Simulation summary

formula; space group; case; measured; method; remark; result
monoclinic Sr3Ca3HfO8; C2/m, #12; uniaxial strain ∥ [001]: -2%; -; r²SCAN; -; effective mass of electrons 0.67 m0
trigonal YLuAl2O6; P-3m1, #164; -; -; MACE-MPA-0 (machine-learned potential); -; bulk modulus B 172 GPa
tetragonal Cs3TlF6; I4/mmm, #139; -; volume 22.22 Å³/atom (diffraction); DFT-LDA; -; cell volume per atom 22 Å3/atom
orthorhombic Cu2CoSe3; Pmmn, #59; -; -; DFT-LDA; -; near-Fermi-level density of states (DOS, window half-width ≈ 0.4 eV) 0.715 states/eV per atom
PtAu4Zn4; I4/mmm; -; -; PET-MAD-S 1.6 (machine-learned potential); -; "stiffness matrix element C11 106.0 GPa; stiffness matrix element C12 140.7 GPa; stiffness matrix element C13 114.8 GPa; stiffness matrix element C33 146.2 GPa; stiffness matrix element C44 44.18 GPa"
tetragonal Zr2HfCu3; P4/mmm, #123; -; -; r2SCAN+rVV10; doubtful: the cells may be in different spin or electronic states, so their differences needn't come from the stated change; near-Fermi-level density of states (DOS, window half-width ≈ 0.2 eV) 1.367 states/eV per atom
Cs2NaCoC6N6; Fm-3m; +3.6% biaxial strain in the (001) plane; -; r²SCAN; doubtful: two programs disagree under PBEsol; effective mass of electrons 7.07 m0
C20H13Br2N; P-1; -; -; r2SCAN+D3(BJ); -; formation energy per atom 0.0 eV atom⁻¹
tetragonal Pt8Li; I4/mmm, #139; -; -; MACE-MPA-0 (machine-learned potential); -; "G_Hill 69.99 GPa; Young's modulus E in the Hill approximation 189.8 GPa; stiffness matrix element C11 327.4 GPa; stiffness matrix element C12 150.0 GPa; stiffness matrix element C13 186.2 GPa; stiffness matrix element C33 272.9 GPa"
trigonal HgZn2SeTe2; P3m1, #156; -; -; PET-OMat-S (machine-learned potential); -; "G_Hill 17.83 GPa; Young's modulus E in the Hill approximation 46.71 GPa; stiffness matrix element C11 66.16 GPa; stiffness matrix element C12 27.61 GPa; stiffness matrix element C13 25.48 GPa; stiffness matrix element C33 80.15 GPa"
rhombohedral Ir3Co4; R3m, #160; uniaxial strain ∥ [1-100]: -1%; -; PET-OMat-S (machine-learned potential); -; "elastic strain energy 1.478 meV per atom; longitudinal stress in uniaxial tension (+) or compression (−) -3.806 GPa"
orthorhombic ZrTaTi6; Amm2, #38; -; -; MACE-MPA-0 (machine-learned potential); without LO-TO splitting; ω_max(Γ) 169 cm-1
ScPt6Bi; P4/mmm; -; -; SevenNet-l3i5 (machine-learned potential); -; "G_Hill 44.58 GPa; Young's modulus E in the Hill approximation 123.7 GPa; stiffness matrix element C11 235.8 GPa; stiffness matrix element C12 143.5 GPa; stiffness matrix element C13 163.0 GPa; stiffness matrix element C33 231.2 GPa"
TiAl3-type InPd3; I4/mmm; -; -; r²SCAN; -; "near-Fermi-level density of states (DOS, window half-width ≈ 0.2 eV) 0.368 states/eV per atom; Fermi velocity averaged over the Fermi surface 7.134 10⁵ m/s"
trigonal Nb2Ti3S2Se8; P3m1, #156; lattice fixed to that of Nb2Sn3S2Se8; -; MVS; -; near-Fermi-level density of states (DOS, window half-width ≈ 0.4 eV) 0.574 states/eV per atom
rhombohedral HgZn5S4Te2; R3, #146; -; -; GGA-PBEsol; -; softest optical mode frequency at q = 0 (negative if unstable) 39.80 cm-1
tetragonal CaCu2O2; I41/amd, #141; -; -; PBEsol+U; -; cell volume per atom 13 Å3/atom
orthorhombic SnGe5Pb2; Pmm2, #25; uniaxial strain ∥ [001]: -2.25%; -; GGA-PBEsol; -; "near-Fermi-level density of states (DOS, window half-width ≈ 0.2 eV) 0.141 states/eV per atom; elastic strain energy 2.135 meV per atom; longitudinal stress in uniaxial tension (+) or compression (−) -0.958 GPa"
hexagonal MgAuP; P63/mmc, #194; -; -; vdW-DF2; -; cell volume per atom 20 Å3/atom
hexagonal ScAuAl; P-62c, #190; biaxial ε∥ = -0.8%, (10-10) plane; -; GGA-PBEsol; -; cell volume per atom 18 Å3/atom
orthorhombic MgMoMn2B4; Pmmm, #47; -; -; OFR2; -; formation energy per atom -0.3 eV atom⁻¹
tetragonal Sc5MnPd4; P4/mmm, #123; alternating spin-up and spin-down (110) planes; -; MS0; -; near-Fermi-level density of states (DOS, window half-width ≈ 0.4 eV) 0.654 states/eV per atom
orthorhombic Mg2Cd2ZnSe5; Imm2, #44; -; -; GGA-PBEsol; -; "orientationally averaged effective hole mass (harmonic average) 0.327 m0; G_Hill 16.85 GPa; Young's modulus E in the Hill approximation 45.68 GPa; median photon energy hν for optical transitions 5.234 eV; Poisson's ratio (Hill) 0.355"
hexagonal Nb4GaC2Sb; P-6m2, #187; P = 3 GPa; -; GGA-PBEsol; -; cell volume per atom 15 Å3/atom